{"formula": "Y2O4", "sg": "C2/m", "case": "compare: mixture", "xc": "DFT-PBEsol", "GGA-PBEsol atomic volume [Å^3/atom]": 12.63, "formation energy calculated with the PBEsol functional [eV atom⁻¹]": -3.063, "measured": "Y2O4 (P21/c): volume 17.16 Å³/atom (diffraction)"}
{"formula": "orthorhombic cesium calcium iodide", "sg": "Pnma", "xc": "hybrid DFT (HSE06)", "calculated band gap Eg [eV]": 4.60}
{"formula": "CoY4Se3", "sg": "Pm-3m", "xc": "DFT (r2SCAN)", "magnetization M [μ_B/atom]": 0.00}
{"formula": "Cu9SrSi4", "sg": "I4/mcm", "xc": "DFT (r2SCAN)", "B0 [GPa]": 136}
{"formula": "DyLiSe2(10-17) surface", "sg": "R-3m", "xc": "r²SCAN+rVV10", "surface energy per unit area [J m⁻²]": 0.58}
{"formula": "GaPtEr", "sg": "Pnma", "xc": "DFT (r2SCAN)", "B0 [GPa]": 128}
{"formula": "Mn3VP4", "sg": "Pm", "xc": "DFT (r2SCAN)", "ΔEf [eV atom⁻¹]": -0.64}
{"formula": "Zn2SiS4", "sg": "I-4", "xc": "r²SCAN+rVV10", "volumetric mass density [g/cm^3]": 3.47, "energy relative to competing phases [meV per atom]": 15, "E_coh per atom [eV atom⁻¹]": 3.78}
{"formula": "Lu2IrIn", "sg": "P4/mmm", "case": "(110) surface", "xc": "DFT (r2SCAN)", "workfunction [eV]": 3.76}
{"formula": "Li4TaNb3O12", "sg": "R3", "case": "(10-11) surface", "xc": "DFT (r2SCAN)", "surface energy per unit area [J m⁻²]": 1.17}
{"formula": "AlNb2C MAX phase(10-10) surface", "sg": "P63/mmc", "xc": "DFT-PBEsol", "workfunction [eV]": 4.16}
{"formula": "RuUSb2", "sg": "P4/nmm", "xc": "r²SCAN+rVV10", "ΔEf [eV atom⁻¹]": -0.50}
{"formula": "Na2KBN2", "sg": "I4/mmm", "xc": "DFT (r2SCAN)", "volumetric mass density [g/cm^3]": 2.26, "energy relative to competing phases [meV per atom]": -36, "E_coh per atom [eV atom⁻¹]": 3.78}
{"formula": "Tb2C3N6", "sg": "R-3c", "xc": "DFT (r2SCAN)", "remark": "4f moments left out", "magnetization M [μ_B/atom]": 0.00}
{"formula": "Ca2Fe2Ni15", "sg": "R-3m", "case": "(0001) surface", "xc": "DFT (r2SCAN)", "H2O adsorption energy ΔE_ads in the molecular state from r2SCAN [eV]": -0.74}
{"formula": "Ga3Fe5", "sg": "Cmmm", "xc": "DFT (r2SCAN)", "ΔEf [eV atom⁻¹]": -0.09}
{"formula": "IrFe2(0 1 0) surface", "sg": "Cmcm", "xc": "DFT (r2SCAN)", "r²SCAN adsorption energy of O [eV]": -0.04, "r²SCAN adsorption energy of N [eV]": -0.19, "r2SCAN-calculated ΔΔE_ads(N − O) [eV]": -0.151}
{"formula": "Y3ZrO", "sg": "Pm-3m", "case": "no spin", "xc": "r²SCAN+rVV10", "calculated band gap Eg [eV]": 0.00}
{"formula": "Mo4Ca7O19", "sg": "C2/m", "xc": "DFT (r2SCAN)", "magnetization M [μ_B/atom]": 0.00}
{"formula": "Nb (niobium metal)", "xc": "r²SCAN+rVV10", "ΔEf [eV atom⁻¹]": 0.00}
{"formula": "SnCoTh", "sg": "P-62m", "xc": "DFT (r2SCAN)", "ΔEf [eV atom⁻¹]": -0.43}
{"formula": "LiTaWO6", "sg": "P-421m", "xc": "hybrid DFT (HSE06)", "calculated band gap Eg [eV]": 4.42}
{"formula": "Sc2CuSb4", "sg": "P-4m2", "xc": "DFT (r2SCAN)", "shear modulus of elasticity [GPa]": 32, "E [GPa]": 83}
{"formula": "Sn8NiCd7Cu16Te16S16", "sg": "Fmm2", "xc": "r²SCAN+rVV10", "B0 [GPa]": 61}